First-principles data

| formula | space group | case | functional | remark | result | experiment |
|---|---|---|---|---|---|---|
| Ni2AuIn2 | P3m1 | cadmium atom occupying a gold lattice site (Cd_Au) (6-fold site), 1/6 substitution | DFT (r2SCAN) | - | unit cell dimension a 4.323 Å; c-axis length 10.52 Å; avg. dopant–NN distance (6 neighbors) 2.640 Å; lattice volume change on a per-atom basis 0.523 % | - |
| InGa3Al2N6 | C2 | - | PET-OMAD-S (machine-learned potential) | - | volume per atom 11.7 Å3/atom | - |
| Na2LiRhH6 | Fm-3m | - | rSCAN | - | calculated largest gap near E_F 3.392 eV; calculated gap between the highest occupied and lowest unoccupied levels 3.392 eV | - |
| Ba2UMnO6 | Fm-3m | - | ωB97X | - | calculated gap between the highest occupied and lowest unoccupied levels 6.769 eV; highest spin moment of any atom 4.475 μB | - |
| RbGeF2Cl | P2_1/m | - | vdW-DF-C09 | doubtful: it includes the strain energy of another functional's geometry | heat of formation -2.26 eV per atom | - |
| Mg2ZnO3 | P4_2/mmc | cadmium atom occupying a zinc lattice site (Cd_Zn), 1/8 substitution | DFT (LDA) | doubtful: it includes the strain energy of another functional's geometry | ΔE_sub 1.16 eV | - |
| LaCoGe2 | - | (001)-cut slab, thickness ≈ 8 Å, Cu substituted for the outermost Co | DFT (r2SCAN) | - | electron work function 3.77 eV | - |
| trilithium niobate (Li3NbO4) | I-43m | - | hybrid DFT (HSE06) | - | heat of formation -2.50 eV per atom | - |
| Cd3ZnO4 | Pmn2_1 | gallium atom occupying a cadmium lattice site (Ga_Cd) (site 1 of 2), 1/12 substitution | r2SCAN+D4 | - | calculated largest gap near E_F 0.283 eV; calculated gap between the highest occupied and lowest unoccupied levels 0.000 eV | undoped Cd3ZnO4 (alloy, Fm-3m): optical gap 2.8 eV |
| calcium wolframate (CaWO4) | C2/c | manganese atom occupying a tungsten lattice site (Mn_W), 1/4 substitution | DFT (r2SCAN) | - | total magnetization of the cell 1 μB; highest spin moment of any atom 0.827 μB | - |
| V7Pt | I4/mmm | - | MEAM (force field) | - | G_H 62.00 GPa; polycrystalline Young's modulus (Hill) 166.1 GPa; elastic stiffness coefficient c11 262.3 GPa; elastic stiffness coefficient c12 124.0 GPa; elastic stiffness coefficient c13 134.4 GPa; elastic stiffness coefficient c33 241.6 GPa | - |
| Cd4Hg3Te7 | Imm2 | neutral tellurium-on-mercury antisite (Te_Hg) (site 2 of 3), 28-atom cell, chemical potentials of the pure elements | hybrid DFT (HSE06) | doubtful: it includes the strain energy of another functional's geometry | E_f 1.94 eV | - |
| Pd2AuZn3 | P4/mmm | - | HISS | - | density of states within about 0.4 eV of the Fermi energy 0.238 states/eV per atom | - |
| La2Ni3IrGe4 | P4mm | neutral nickel monovacancy (V_Ni) (4-fold site), 30-atom cell, chemical potentials of the pure elements | r2SCAN+rVV10 | - | E_f 0.85 eV | - |
| SnPtGe | F-43m | (1 1 0) surface, film 6.6 angstroms in thickness | DFT-PBEsol | doubtful | density of states within about 0.2 eV of the Fermi energy 0.527 states/eV per atom | - |
| V6IrGa | Pm-3 | neutral gallium monovacancy (v_Ga), supercell of 32 atoms | DFT-PBEsol | - | density of states within about 0.4 eV of the Fermi energy 1.012 states/eV per atom | - |
| VCo2Ni | R-3m | (0001) surface, film 17.9 angstroms in thickness | MACE-MPA-0 (machine-learned potential) | - | surface energy σ 2.57 J/m² | - |
| ZnSiO3 | Pnc2 | (010) surface, 7.2 Å film | hybrid DFT (HSE06) | - | mean nearest-neighbour (NN) spacing 1.710 Å; film thickness (nucleus to nucleus) 7.155 Å; shortest interatomic distance 1.595 Å | - |
| Ag2InGaSe2Te2 | C2 | (1 0 0) surface, film 6.2 angstroms in thickness | DFT-PBEsol | doubtful: the cells may differ in a second way, such as a distortion that only some of them made, so their differences needn't come from the stated change | ionisation energy 5.15 eV | - |
| WFe4Al | F-43m | neutral aluminum-on-tungsten antisite (Al_W), 24-atom cell, chemical potentials of the pure elements | DFT-PBEsol | - | E_f -0.36 eV | - |
| Zr4BTe4 | C2/m | Se substituting for Te (4-fold site), 1 in 12 | DFT (r2SCAN) | - | ΔE_sub -0.83 eV | - |
| Li2RaGeSe4 | I-42m | (100) surface, 7.0 Å film | N12-SX | - | electron affinity χ 3.11 eV | - |
| Cu2MnGeS4 | I-42m | cadmium atom occupying a copper lattice site (Cd_Cu), 1/8 substitution | optPBE-vdW | - | total magnetization of the cell 19 μB; highest spin moment of any atom 4.043 μB | - |
| HfVS2Se2 | Pm | nanosheet, 2 ML | DFT (r2SCAN) | - | density of states within about 0.2 eV of the Fermi energy 0.275 states/eV per atom; spin polarization near the Fermi level 67.96 %; highest spin moment of any atom 1.345 μB | - |